Task: estimate the HSE06 result for CaBi2Ta2O9 (space group Cmc21).
Answer: ΔH$_{f}$ -2.43 eV/atom

Task: estimate the PBEsol result for ZrTi4N6 (space group C2/m).
Answer: ΔH$_{f}$ -1.68 eV/atom

Q: What does r²SCAN give for the (1 1 1) facet of Rh$_{5}$Ge$_{3}$ (space group #55)?
A: The surface energy is 1.76 J m⁻².

When LiZnP (F-43m) is measured, the band gap is 2.04 eV (optical measurement at room temperature).
Task: estimate the DD-r²SCANH with spin-orbit coupling result for half-Heusler LiZnP.
Answer: computed E$_{g}$ 2.08 eV

Measurements on BN (P63/mmc) find a density of 2.29 g/cm³ (hexagonal).
Q: What does r²SCAN+D4 give for h-BN (space group #194)?
A: The crystallographic density D$_{x}$ is 2.31 g/cm^3 and the E$_{compound}$ − E$_{competing}$ phases is -1227 meV atom⁻¹.

Task: estimate the r²SCAN+rVV10, against HSE06's band edges result for Ca$_{Sc}$ in Ba$_{3}$ScBi$_{3}$ (space group #64).
Answer: acceptor level above the VBM 0.12 eV and energy separation between the deepest defect level and the nearest band edge 0.12 eV

Task: estimate the DD-r²SCANH with spin-orbit coupling result for NaAlSe$_{2}$ (space group #140).
Answer: bandgap difference (lowest direct − fundamental, DD-r2SCANH) 0.16 eV

Q: What does the study of adsorption in HSE06+D4 (starting from r²SCAN's structures) give for the (0 1 0) facet of ZrSb (space group #63)?
A: The ΔE$_{ads}$ of H (HSE06-D4) is -1.09 eV.

Task: estimate the r²SCAN+rVV10 result for AuInTe$_{2}$ (space group #121).
Answer: ΔH$_{f}$ -0.28 eV/atom

Q: What does HSE06 give for Sc$_{2}$GeTe$_{4}$ (space group #12)?
A: The computed E$_{g}$ is 0.72 eV.

Task: estimate the an optimally tuned hybrid with spin-orbit coupling result for SrHCl (space group #129).
Answer: computed E$_{g}$ 6.46 eV

Q: What does r²SCAN+rVV10 give for Ag2TeS3 (space group Cc)?
A: The ΔH$_{f}$ is -0.09 eV/atom.

Task: estimate the r²SCAN result for Cl$_{i}$ in NiCu$_{3}$ (space group #221).
Answer: interstitial chlorine binding energy -3.55 eV, relaxation volume Ω$_{rel}$ of an interstitial chlorine atom 24.8 Å³ and net cell magnetic moment change ΔM for one added Cl atom 0.00 Bohr magnetons

Task: estimate the r²SCAN result for the (0 1 1) facet of KZnScS$_{3}$ (space group #63).
Answer: surface energy 0.46 J m⁻²

Task: estimate the the study of adsorption in HSE06+D4 (starting from r²SCAN+rVV10's structures) result for the (1 1 0) facet of AgUF$_{6}$ (space group #132).
Answer: ΔE$_{ads}$(CO) at the HSE06-D4 level -0.57 eV

In the lab, MnTiO3 (R-3) shows a refractive index of 2.481 (pyrophanite, single crystal, at 589 nm, in the basal plane, natural mineral) and a size of the birefringence of 0.27 (pyrophanite, at 589 nm).
Task: estimate the an independent-particle absorption spectrum (r²SCAN+U, shifted to HSE06's gap) result for pyrophanite (MnTiO$_{3}$) (space group #148) (gap: HSE06, wavelength: 589, thickness: 500).
Answer: computed optical absorption edge minus bandgap 0.06 eV, index of refraction at 589 nm 2.35 and optical birefringence at 589 nm 0.125

Q: What does HSE06 give for K$_{4}$CaI$_{6}$ (space group #167)?
A: The computed minimum direct band gap is 4.89 eV.

Task: estimate the r²SCAN+rVV10 result for ordered ZnSe$_{0.75}$S$_{0.25}$ (space group #25).
Answer: donor level depth E$_{C}$ − E$_{D}$ (hydrogenic model) 24.9 meV, donor Bohr radius 31.7 Å and static dielectric constant for point-charge screening 9.1

Task: estimate the r²SCAN result for the (1 0 3) facet of Ba$_{3}$Au$_{4}$Ga$_{4}$ (space group #71).
Answer: surface energy 0.67 J m⁻²

Task: estimate the the study of a defect in DD-RSH-CAM (with r²SCAN+rVV10's lattice and size correction) result for B$_{S}$ in KSO$_{2}$Br (space group #59).
Answer: DD-RSH-CAM acceptor transition level of the defect relative to the valence band maximum 0.75 eV and depth of the deepest CTL from the closest band edge (DD-RSH-CAM functional) 0.75 eV

Q: What does r²SCANh give for Ag16CdZn7Si8Se32 (space group I-4)?
A: The ΔH$_{f}$ is -0.52 eV/atom.

Task: estimate the HSE06 result for Cu2InSe2S (space group P-3m1).
Answer: volume per atom 22.6 Å3/atom

Task: estimate the r²SCAN result for Ca$_{2}$SF$_{2}$ (space group #164).
Answer: incompressibility 73 GPa

Task: estimate the RPBE result for Sc$_{6}$GeS$_{5}$ (space group #12) (compare: mixture).
Answer: GGA-RPBE atomic volume 18.91 Å3/atom and E$_{form}$ (GGA-RPBE) -1.620 eV/atom

Q: What does r²SCAN+rVV10 give for Cs8K8Pb15RhCl48 (space group P-1) (remark: the magnetic order is undecided)?
A: The magnetic moment per atom is 0.01 μ_B/atom.

Q: What does r²SCAN give for MnCo$_{5}$Ga$_{2}$ (space group #139)?
A: The incompressibility is 190 GPa.

Q: What does r²SCAN+rVV10 give for Cu2CdSnTeSe3 (space group Cm)?
A: The crystallographic density D$_{x}$ is 5.88 g/cm^3, the E$_{compound}$ − E$_{competing}$ phases is 21 meV atom⁻¹ and the cohesive energy (E$_{coh}$) is 3.34 eV/atom.

Q: What does r²SCAN give for BaYCuSe3 (space group Cmcm)?
A: The ΔH$_{f}$ is -1.85 eV/atom.

Q: What does r²SCAN give for BaIrF$_{6}$ (space group #148) (remark: the magnetic order is undecided)?
A: The magnetic moment per atom is 0.12 μ_B/atom.

Task: estimate the r²SCAN+rVV10 result for Li$_{5}$GeAs$_{3}$ (space group #15).
Answer: rigidity modulus 27 GPa and modulus of elasticity in tension 64 GPa

Q: What does the study of doping limits (r²SCAN+rVV10, against HSE06's band edges) give for Li$_{4}$Sr$_{3}$Si$_{2}$N$_{6}$ (space group #12)?
A: The n-type doping limit (E$_{CBM}$ − E$_{F}$) is 0.55 eV, the p-type Fermi level limit above E$_{v}$ is 0.39 eV and the larger of the doping-limit offsets E$_{C}$ − E$_{lim}$(n) and E$_{lim}$(p) − E$_{V}$ is 0.55 eV.

Task: estimate the HSE06+D3 result for BiSiTe$_{3}$ (space group #162).
Answer: volume per atom 31.0 Å3/atom